## CaISbSr in #123
r²SCAN+D3(BJ) results
cell volume per atom: 35.4 Å^3/atom

## Al4Ni in #166
PBE results
cell volume per atom: 14.9 Å^3/atom

## Ga2TeSe in R3m
PBE+D3(BJ) results
cell volume per atom: 27.2 Å^3/atom

## wurtzite MgSe
PET-OMat-S+D3(BJ) (machine-learned potential) results
cell volume per atom: 25.9 Å^3/atom

## ordered Si0.75Ge0.25O2 in #12
LDA results
cell volume per atom: 8.1 Å^3/atom

## TaW3Si3Ge in Pmm2
PBE results
cell volume per atom: 15.4 Å^3/atom

## C2PbSi in #156
PBEsol results
cell volume per atom: 13.9 Å^3/atom

## hcp Pd in P63/mmc
PBEsol results
cell volume per atom: 14.6 Å^3/atom
lab value: Pd (Fm-3m): volume = 14.71 Å³/atom (diffraction)

## O8Si2TiZr in #1
PBEsol results
remark: doubtful
cell volume per atom: 18.3 Å^3/atom

## Ga2InO6Sc in #146
PBEsol results
cell volume per atom: 10.9 Å^3/atom

## CoFeNi in #44
EAM (force field) results
cell volume per atom: 11.2 Å^3/atom

## Mg4Ni3 in #12
r²SCAN results
cell volume per atom: 15.9 Å^3/atom

## AlAs in #12
PBE results
cell volume per atom: 24.5 Å^3/atom
lab value: AlAs (F-43m): volume = 22.67 Å³/atom (diffraction)

## Br3CsI3RbSn in #5
PET-OMAD-S (machine-learned potential) results
cell volume per atom: 38.6 Å^3/atom

## CoNi2Al3 in P-3m1
PBEsol results
cell volume per atom: 11.7 Å^3/atom

## fcc La in Fm-3m
r²SCAN results
cell volume per atom: 37.1 Å^3/atom
lab value: volume = 37.13 Å³/atom (diffraction)